CoPd3Ni2 (Amm2, No. 38), +3% biaxial strain in the (001) plane, other dimensions held
functional: GGA-PBE
net moment: 0.8 μB per atom

Ni3AuSi6 (R-3m, No. 166)
functional: GGA-PBE
net moment: 0.0 μB per atom

PbSrRu2O6 (Imm2)
functional: revTPSS
net moment: 0.4 μB per atom

Ni4MnVO8 (Imm2)
functional: r²SCAN
net moment: 0.3 μB per atom

CoMn (Pm-3m, No. 221)
functional: GGA-PBEsol
net moment: 2.0 μB per atom

FeCo2Ni2 (I4/mmm)
functional: TPSS
net moment: 1.5 μB per atom

VSe (vanadium(II) selenide) (Cmcm, No. 63), +1% biaxial strain in the (001) plane
functional: GGA-PBEsol
net moment: 0.0 μB per atom

Ba2TiVO6 (P4/mmm, No. 123), +1% uniaxial strain along [001]
functional: GGA-PBEsol
net moment: 0.1 μB per atom

SbTiO3 (P4mm, No. 99)
functional: PBE+rVV10L+U
net moment: 0.2 μB per atom

MnSe (manganese(II) selenide) (Fm-3m, No. 225)
functional: GGA-PBEsol
net moment: 2.1 μB per atom

L10 NiPd
functional: GGA-PBE
net moment: 0.5 μB per atom

FeCoPtNi (Pmmm, No. 47), -1.6% biaxial strain in the (010) plane
functional: LDA
net moment: 1.3 μB per atom
measured: unstrained Fe0.25Co0.25Ni0.25Pt0.25 (alloy, Fm-3m): saturation moment per atom = 1.456 μB (50 K, isothermal magnetization curve)